Simulation summary

Within r2SCAN meta-GGA, pentacopper silicide (P-62m, No. 189) (remark: without LO-TO splitting) is found to have a highest phonon wavenumber at q = 0 (without LO–TO splitting) of 299 cm⁻¹.
Within PET-MAD-S 1.6 (machine-learned potential), KCaAt3 (P63/mmc, No. 194) (remark: without LO-TO splitting) is found to have a highest phonon wavenumber at q = 0 (without LO–TO splitting) of 221 cm⁻¹.
Al2SSe2 (Imm2, No. 44) was studied in rev-vdW-DF2 (remark: without LO-TO splitting), where its highest phonon wavenumber at q = 0 (without LO–TO splitting) equals 472 cm⁻¹.
Within DFT (PBEsol), ZrNiCuSi2 (I-4m2) (remark: without LO-TO splitting) is found to have a highest phonon wavenumber at q = 0 (without LO–TO splitting) of 514 cm⁻¹.
TaW2C2 (Immm) was studied in r2SCAN meta-GGA (remark: without LO-TO splitting), where its highest phonon wavenumber at q = 0 (without LO–TO splitting) equals 704 cm⁻¹.
KRhO2 (P-3m1, No. 164) was studied in DFT (PBEsol) (remark: without LO-TO splitting), where its highest phonon wavenumber at q = 0 (without LO–TO splitting) equals 495 cm⁻¹.
K5AuCl4 (C2/m) was studied in PET-OMAD-S (machine-learned potential) (remark: without LO-TO splitting), where its highest phonon wavenumber at q = 0 (without LO–TO splitting) equals 153 cm⁻¹.
Heusler Co2MnGa (+1.5% uniaxial strain along [111]) was studied in PET-OMat-S (machine-learned potential) (remark: without LO-TO splitting), where its highest phonon wavenumber at q = 0 (without LO–TO splitting) equals 260 cm⁻¹. As measured, Co2MnGa (Fm-3m) has a highest zone-centre phonon of 260 cm⁻¹ (film, room-temperature infrared reflectance and transmittance).
Sc2Br4ICl (Cm, No. 8) was studied in r²SCAN+D3(BJ) (remark: without LO-TO splitting), where its highest phonon wavenumber at q = 0 (without LO–TO splitting) equals 310 cm⁻¹.
Ba2Au3Ga (Pmm2, No. 25) was studied in MACE-MPA-0 (machine-learned potential) (remark: without LO-TO splitting), where its highest phonon wavenumber at q = 0 (without LO–TO splitting) equals 150 cm⁻¹.
Within PET-OMat-S (machine-learned potential), Sr2CaIn3Bi6 (C2/m, No. 12) (+1.5% shear strain between [001] and [010]) (remark: without LO-TO splitting) is found to have a highest phonon wavenumber at q = 0 (without LO–TO splitting) of 148 cm⁻¹.
PtCu3 (R-3m, No. 166) (on the lattice of PtNi3) was studied in PET-OMat-S (machine-learned potential) (remark: without LO-TO splitting), where its highest phonon wavenumber at q = 0 (without LO–TO splitting) equals 282 cm⁻¹.
YTaN2 (R-3m, No. 166) was studied in HSE06 hybrid DFT (remark: without LO-TO splitting), where its highest phonon wavenumber at q = 0 (without LO–TO splitting) equals 551 cm⁻¹.
Within rVV10, InSbGeS4 (R3m) (remark: without LO-TO splitting) is found to have a highest phonon wavenumber at q = 0 (without LO–TO splitting) of 275 cm⁻¹.
Within PET-OMat-S (machine-learned potential), Nb2NiSi2 (P4/mbm, No. 127) (remark: without LO-TO splitting) is found to have a highest phonon wavenumber at q = 0 (without LO–TO splitting) of 495 cm⁻¹.
Fr2RbH3 (I4/mmm) was studied in PET-MAD-S 1.6 (machine-learned potential) (remark: without LO-TO splitting), where its highest phonon wavenumber at q = 0 (without LO–TO splitting) equals 545 cm⁻¹.
MgRh2In (P4/mmm, No. 123) was studied in PET-OMat-S (machine-learned potential) (remark: without LO-TO splitting), where its highest phonon wavenumber at q = 0 (without LO–TO splitting) equals 277 cm⁻¹.
La3O4Br (P4/mmm, No. 123) was studied in PET-MAD-S 1.6 (machine-learned potential) (remark: without LO-TO splitting), where its highest phonon wavenumber at q = 0 (without LO–TO splitting) equals 499 cm⁻¹.
BaFeAsO6 (P312, No. 149) was studied in DFT (PBEsol) (remark: not the ground state; without LO-TO splitting), where its highest phonon wavenumber at q = 0 (without LO–TO splitting) equals 694 cm⁻¹.
Within SevenNet-l3i5 (machine-learned potential), ordered Hf0.5Ti1.5N (Amm2, No. 38) (remark: without LO-TO splitting) is found to have a highest phonon wavenumber at q = 0 (without LO–TO splitting) of 475 cm⁻¹.
Within HSE06 hybrid DFT, Al2InGa2As5 (Cm, No. 8) (+2.4% biaxial strain in the (010) plane) (remark: without LO-TO splitting) is found to have a highest phonon wavenumber at q = 0 (without LO–TO splitting) of 349 cm⁻¹.
Within r2SCAN meta-GGA, LiBiOSe (P4/nmm) (-0.75% biaxial strain in the (001) plane) (remark: without LO-TO splitting) is found to have a highest phonon wavenumber at q = 0 (without LO–TO splitting) of 481 cm⁻¹.
Within r2SCAN meta-GGA, SbInO3 (R3c, No. 161) (remark: doubtful; without LO-TO splitting) is found to have a highest phonon wavenumber at q = 0 (without LO–TO splitting) of 722 cm⁻¹.
WAl5 (R32, No. 155) was studied in MACE-MPA-0 (machine-learned potential) (remark: without LO-TO splitting), where its highest phonon wavenumber at q = 0 (without LO–TO splitting) equals 336 cm⁻¹.